Calculated properties

According to PET-MAD-S 1.6 (machine-learned potential), Ca2Ir2Al3 (C2/m) (remark: without LO-TO splitting) has a maximum zone-center phonon frequency (no LO-TO splitting) of 368 1/cm. At the PET-OMat-S (machine-learned potential) level, Ag4TiTe4 (I-42m) shows an E_form of -0.3 eV atom⁻¹. According to PBEsol, the (100) surface plane of NbPd8 (I4/mmm) (4.1 Å film) has an E_vac − E_F of 4.8 eV. According to HSE06, the (100) surface plane of Ti4Nb4Zn (I4/mmm) (9.4 Å film) has an E_vac − E_F of 3.6 eV. At the r2SCAN level, ordered AgInTe1.5Se0.5 (C2) shows an average bond length from Te to its 4 closest atoms of 2.802 Å and an average bond length from Se to its 4 closest atoms of 2.654 Å. At the vdW-DF3-opt2 level, the (001) surface plane of ZrNi4P2 (P42/mnm) (8.9 Å film) (remark: doubtful: it includes the strain energy of another functional's geometry) shows a surface energy γ of 2.3 J m⁻². In experiments on IrP2 (P21/c), a = 5.74, b = 5.79, c = 5.85 Å (powder, on the paper's own axes). At the r2SCAN level, IrP2 (P21/c) shows an a of 5.770 Å, a lattice parameter b of 5.806 Å and a length of lattice vector c of 5.870 Å. According to LDA, the (110) surface of TiCo2Al3 (P4/mmm) (6.0 Å film) (remark: doubtful: it includes the strain energy of another functional's geometry) has a surface energy γ of 2.4 J m⁻². According to BEEF-vdW, the (10-10) surface plane of La3PdSn3Ge2 (P-62m) (19.8 Å film) (remark: doubtful: the cells may differ in a second way, such as a distortion that only some of them made, so their differences needn't come from the stated change) has a DOS within ~0.2 eV of E_F of 0.467 states/eV per atom. At the r2SCAN+rVV10 level, a neutral Cs vacancy (site 2 of 2) in Cs3KCl4 (Cmmm) (32-atom cell) shows a cell spin magnetic moment of 1 μB and a maximum local spin moment of 0.135 μB. According to GFN1-xTB (tight binding), Pd substituting for Pt in PtS (P42/mmc) (1 in 16) (remark: doubtful: it relaxed to a cell whose proportions differ from the given one's by over 8%) has a theoretical ε(lowest unoccupied) − ε(highest occupied) of 0.000 eV. At the r2SCAN level, Sc5Pd4Si6 (Immm) shows a DOS within ~0.4 eV of E_F of 0.294 states/eV per atom. At the LDA level, substitutional Bi on the Se site (Bi(Se)) in CoSeBr (P-1) (1 in 12) (remark: doubtful: the moment doesn't fit the electron count, so bands are partly filled on this k-mesh) shows a cell spin magnetic moment of 0.857 μB and a maximum local spin moment of 0.257 μB. According to HSE06, a neutral C interstitial (C(i)) in Ca3Pt2Ge3 (P21/m) (32-atom cell, from the pure elements) (remark: doubtful: it includes the strain energy of another functional's geometry) has a defect formation energy of 2.9 eV. At the HSE06 level, the (11-20) surface plane of ScInO (R-3m) (10.3 Å film) shows an E_vac − E_F of 2.9 eV. At the PET-OMat-S (machine-learned potential) level, TaV5Si2 (P-4m2) shows an E_form of -0.4 eV atom⁻¹.